DFT results

Crystal, Symmetry, Case, measured, Method, Remark, Cell volume per atom [Å³/atom]
In5NAs3Sb, R3m, -, -, PET-OMat-S (machine-learned potential), -, 28.0
trigonal Zr7W6O30, P3, -, -, r²SCAN, -, 13.9
Ba2SrY3Ag3Al3, Imm2, -, -, r²SCAN, -, 28.2
tetragonal V5Ru4Ni, P4/mmm, -, -, PBEsol, -, 12.8
monoclinic Mg2MoN3, C2/c, -, -, SevenNet-l3i5 (machine-learned potential), -, 12.0
rhombohedral ZnRhCl6, R-3, -, -, PBEsol, -, 20.1
TaNb11, Immm, -1% biaxial strain in the (010) plane, -, MACE-MPA-0 (machine-learned potential), -, 18.1
Cd2Hg4Se3S3, P1, +2% biaxial strain in the (010) plane, -, PET-MAD-S 1.6 (machine-learned potential), -, 28.1
cubic Ni2AgPb, Fm-3m, -, -, EAM (force field), -, 17.3
orthorhombic Ga3AlPBi3, Pmm2, -, -, LDA, -, 27.5
MgZnSe2, P3m1, +4.5% uniaxial strain along [0001], -, r²SCAN, -, 25.0
WAl2, P6422, at 6 GPa, -, SG4, -, 14.6
trigonal Ni2Au3CuSn6, P-31m, P-31m order with 67% unlike pairs, -, MACE-MPA-0 (machine-learned potential), -, 20.7
monoclinic Cu2MnSiS3Se, Cm, -, -, PET-OMat-S (machine-learned potential), -, 19.3
trigonal In6GaAlN8, P3m1, -1.2% biaxial strain in the (0001) plane, -, r²SCAN, -, 14.1
orthorhombic Ba3VN3, Cmcm, -, -, PET-OMat-S (machine-learned potential), -, 22.2
monoclinic GaSc3N4, C2/m, -, -, SevenNet-l3i5 (machine-learned potential), -, 11.2
orthorhombic La4GeAsSe2, Imma, Imma order with 46% unlike pairs, -, r²SCAN, -, 29.6
monoclinic In2O3 (diindium trioxide), C2/m, at 2 GPa, In2O3 (R-3c) at ambient pressure: volume 12.61 Å³/atom (diffraction), PET-OMAD-S (machine-learned potential), -, 12.1
monoclinic Fe2IrRh3Pt3, Cm, +0.5% biaxial strain in the (010) plane, -, PBEsol, not the ground state, 13.8
tetragonal Hf3ScBi2, P-4m2, -, -, r²SCAN, -, 23.8
monoclinic SrWF6, C2/m, -, -, PET-MAD-S 1.6 (machine-learned potential), doubtful: it relaxed to a cell whose proportions differ from the given one's by over 8%, 14.1
tetragonal Pb2AuCuS2F2, P-4m2, -, -, PBEsol, -, 17.4
rhombohedral Rh3Cu2, R-3m, -, -, PBEsol, -, 12.8